First-principles data

According to r²SCAN, HgPb₃STe₃ (space group #160) has a volume per atom of 40.7 A^3/atom.
At the PET-OMAD-S (machine-learned potential) level, Cd2Zn2S3Se (space group Amm2) shows a volume per atom of 22.6 A^3/atom.
At the DFT-LDA level, MgSn₂ (space group #155) shows a volume per atom of 24.3 A^3/atom.
At the SOGGA level, BaSr₂InO (space group #123) shows a volume per atom of 28.6 A^3/atom.
According to r2SCAN+rVV10, MgPb₄S₄Se (space group #12) has a volume per atom of 25.1 A^3/atom.
At the CHGNet 0.3.0 (machine-learned potential) level, M'-YTaO4 (space group P2/c) shows a volume per atom of 12.7 A^3/atom. As measured, YTaO4 (P2/c) has a volume of 12.25 Å³/atom (diffraction).
At the GGA-PBEsol level, GdCuMnGe₂ (space group #119) (-1.2% biaxial strain in the (100) plane) shows a volume per atom of 16.6 A^3/atom.
At the GGA-PBEsol level, Na2ZnSnSTe3 (space group Cm) shows a volume per atom of 32.2 A^3/atom.
At the PET-OMAD-S (machine-learned potential) level, In₇N₃Sb₄ (space group #146) (at 6 GPa) shows a volume per atom of 22.4 A^3/atom.
At the optPBE-vdW level, HgZnSSe (space group #156) shows a volume per atom of 25.5 A^3/atom.
According to EAM (force field), Ti₂W (space group #12) has a volume per atom of 17.0 A^3/atom.
According to PET-OMat-S (machine-learned potential), TaRhAgCu (space group #216) has a volume per atom of 15.4 A^3/atom.
According to r²SCAN, AuAgIn (space group #216) has a volume per atom of 22.2 A^3/atom.
According to DFT-LDA, MgZnTe₂ (space group #115) has a volume per atom of 29.6 A^3/atom.
At the GGA-PBEsol level, NiSnIn (space group #74) shows a volume per atom of 19.5 A^3/atom.
According to HSE, Ti₃Ir₂NiAl₃ (space group #189) (+4.5% biaxial strain in the (0001) plane) has a volume per atom of 15.5 A^3/atom.
At the PET-OMat-S (machine-learned potential) level, MgCdGe₂Bi₄ (space group #82) shows a volume per atom of 36.2 A^3/atom.
At the MACE-MPA-0 (machine-learned potential) level, MgNi₂Al (space group #123) (+1.5% uniaxial strain along [110]) shows a volume per atom of 13.1 A^3/atom.
According to PET-MAD-S 1.6 (machine-learned potential), Hf₂NbIrO₈ (space group #35) has a volume per atom of 11.9 A^3/atom.
According to GGA-PBEsol, Sc₆Sn₂N (space group #164) has a volume per atom of 19.4 A^3/atom.
At the GGA-PBEsol level, YMn₂Si₂ (space group #69) (remark: doubtful: it relaxed to a cell whose proportions differ from the given one's by over 8%) shows a volume per atom of 15.1 A^3/atom.
At the r²SCAN level, Sc₂MnAgC (space group #123) shows a volume per atom of 16.3 A^3/atom.
According to GGA-PBEsol, SrLaNi₄ (space group #216) has a volume per atom of 15.8 A^3/atom.
According to PET-OMat-S (machine-learned potential), Y₂AuGe (space group #38) has a volume per atom of 24.0 A^3/atom.
At the PBEsol+U level, BiSbV2O8 (space group P2) shows a volume per atom of 15.5 A^3/atom.
At the PBEsol+SOC level, antifluorite Li₂Po shows a volume per atom of 24.8 A^3/atom.
At the PET-OMat-S (machine-learned potential) level, Zn₉AlGa₂ (space group #2) (remark: doubtful: it relaxed to a cell whose proportions differ from the given one's by over 8%) shows a volume per atom of 16.1 A^3/atom.
According to r²SCAN, InBSb₂ (space group #115) (+2% uniaxial strain along [100]) has a volume per atom of 26.1 A^3/atom.
According to r²SCAN, AuAgIn₂ (space group #6) has a volume per atom of 21.0 A^3/atom.
At the r2SCAN+SOC level, YScZn₂Ga₂ (space group #164) shows a volume per atom of 18.7 A^3/atom.
According to PET-MAD-S 1.6 (machine-learned potential), LaScRhSi₂ (space group #119) has a volume per atom of 19.6 A^3/atom.
At the LC-ωPBE level, anatase-type TaNO shows a volume per atom of 12.9 A^3/atom. When TaNO (P21/c) is measured, the volume is 10.66 Å³/atom (diffraction).